| formula | symmetry | system | expt. | functional | remark | result |
|---|---|---|---|---|---|---|
| Sr4Ti3O10 member of the Ruddlesden-Popper homologous series | - | (001) film at +1% biaxial strain, space group Cmce, the ideal Ruddlesden-Popper cell's axes a ≤ b | - | DFT-LDA | not checked against measurements; one mode may be slightly unstable | lattice constant a 3.888 Å; lattice parameter b 3.888 Å; c 27.555 Å; volume per formula unit 208.22 Å^3; avg. ∠M–X–M (X = anion linking MX₆ octahedra) 175.2 degrees |
| magnesium and zirconium co-doped GaN, rocksalt phase, at 12.5% and 12.5% of the cation sites, respectively | - | stress-free, Ga36Mg6Zr6N48 SQS supercell, one configuration | - | DFT (PBEsol) | not checked against measurements | a 4.294 Å |
| α-Ta | - | - | a = 3.306 Å (cubic, powder) | RPBE | - | lattice constant a 3.3394 Å |
| B19 WIr | - | - | a = 4.452, b = 2.76, c = 4.811 Å (diffraction, on the paper's own axes) | RPBE | - | lattice constant a 4.5005 Å; lattice parameter b 2.7947 Å; c 4.8754 Å |
| zinc blende AlN with Sr on 4.17% of the cation sites and Sn on 4.17% of the cation sites | - | stress-free, one quasi-random Al44Sr2Sn2N48 cell | - | DFT (PBEsol) | not checked against measurements | a 4.445 Å |
| Pt5TlP | P4/mmm, tetragonal | - | - | r2SCAN meta-GGA | - | lattice constant a 3.970 Å; c 7.158 Å |
| zinc blende Al0.67Sc0.33N with Ga on 16.7% of the cation sites | - | stress-free, one quasi-random Al24Sc16Ga8N48 cell | - | DFT-LDA | - | a 4.514 Å |
| calcium and tantalum co-doped GaN, rocksalt phase, at 8.33% and 4.17% of the cation sites, respectively | - | stress-free, Ga42Ca4Ta2N48 SQS supercell, one configuration | - | DFT-LDA | not checked against measurements | a 4.256 Å |
| BaPb | Cmcm | axes c < a < b | a = 5.29, b = 12.6, c = 4.78 Å (on the paper's own axes) | DFT (PBEsol) | - | lattice constant a 5.292 Å; lattice parameter b 12.634 Å; c 4.784 Å |
| magnesium and tantalum co-doped AlN, rocksalt phase, at 4.17% and 2.08% of the cation sites, respectively | - | stress-free, Al45Mg2TaN48 SQS supercell, one configuration | - | r2SCAN meta-GGA | not checked against measurements | a 4.063 Å |
| perovskite polymorph of BaZrO3 | - | I4/mcm phase, (001) film, biaxial strain of -3%, a ≤ b in pseudocubic notation | - | r2SCAN+rVV10 | not checked against measurements | lattice constant a 4.068 Å; lattice parameter b 4.068 Å; c 4.283 Å; volume per formula unit 70.88 Å^3; avg. ∠M–X–M (X = anion linking MX₆ octahedra) 168.8 degrees |
| wz-AlN:Mg,Zr with 8.33% Mg and 8.33% Zr as percentages of all cation sites | - | stress-free, Al40Mg4Zr4N48 SQS supercell, one configuration | - | DFT-LDA | not checked against measurements | a 3.158 Å; lattice parameter c 4.965 Å |
| wurtzite AlN with C on 2.08% of the anion sites and O on 2.08% of the anion sites | - | stress-free, Al48CN46O cell | - | HSE06 hybrid DFT | not checked against measurements | a 3.110 Å; lattice parameter c 4.972 Å |
| h-BN-like Al0.75Sc0.25N with 4.17% Lu substitution on the cation sublattice, layers constrained to be planar | - | stress-free, Al34Sc12Lu2N48 SQS supercell, one configuration | - | DFT (PBEsol) | not checked against measurements | a 3.423 Å; lattice parameter c 4.283 Å |
| zinc blende AlN with Ca on 8.33% of the cation sites and Ti on 8.33% of the cation sites | - | stress-free, one quasi-random Al40Ca4Ti4N48 cell | - | DFT-LDA | not checked against measurements | a 4.423 Å |
| wurtzite-structure AlN with 4.17% of its cation sites occupied by Sc | - | stress-free, Al46Sc2N48 SQS supercell, one configuration | - | HSE06 hybrid DFT | - | a 3.123 Å; lattice parameter c 4.979 Å |
| lanthanum-doped zinc blende GaN, 33.3 at.% on the cation sublattice | - | stress-free, Ga32La16N48 SQS supercell, one configuration | - | r2SCAN meta-GGA | not checked against measurements | a 4.839 Å |
| zinc blende GaN | - | stress-free | - | DFT-LDA | - | a 4.457 Å |
| polar orthorhombic (Pca21) HfO2 with Ca on 3.12% of the cation sites and compensating vacancies on 1.56% of the O sites | - | (001) film, +1% biaxial strain, one Hf31CaO63 SQS | - | DFT-LDA | not checked against measurements | a 5.237 Å; lattice constant b 5.030 Å; lattice parameter c 4.983 Å |
| PdBi2 | I4/mmm, tetragonal | - | a = 3.37, c = 12.96 Å (powder X-ray diffraction) | DFT (PBEsol) | without dispersion, so weakly bound layers or chains may lie too far apart; the lattice has imaginary phonons at 295 K in one or more functionals | lattice constant a 3.361 Å; c 12.804 Å |
| h-BN-like GaN with 8.33% Sc substitution on the cation sublattice, layers constrained to be planar | - | epitaxial constraint: wurtzite-phase (0001), biaxial strain +3%, single quasirandom configuration, Ga44Sc4N48 | - | DFT-LDA | not checked against measurements | a 3.275 Å; lattice parameter c 4.702 Å |
| polar orthorhombic (Pca21) Hf0.5Zr0.5O2 with Y on 6.25% of the cation sites, Ga on 6.25% of the cation sites and compensating vacancies on 3.12% of the O sites | - | stress-free, one quasi-random Hf14Zr14Y2Ga2O62 cell | - | DFT-LDA | not checked against measurements | a 5.195 Å; lattice constant b 5.002 Å; lattice parameter c 5.046 Å |
| zinc-blende AlN co-doped with 8.33% Mg on the cation sublattice and 8.33% O on the anion sublattice | - | stress-free, Al44Mg4N44O4 SQS supercell, one configuration | - | r2SCAN+rVV10 | not checked against measurements | a 4.382 Å |
| layered hexagonal (held flat) GaN with Gd on 8.33% of the cation sites | - | clamped to the wurtzite phase's (0001) plane at -3% biaxial strain, one quasi-random Ga44Gd4N48 cell | - | r2SCAN meta-GGA | not checked against measurements | a 3.145 Å; lattice parameter c 6.129 Å |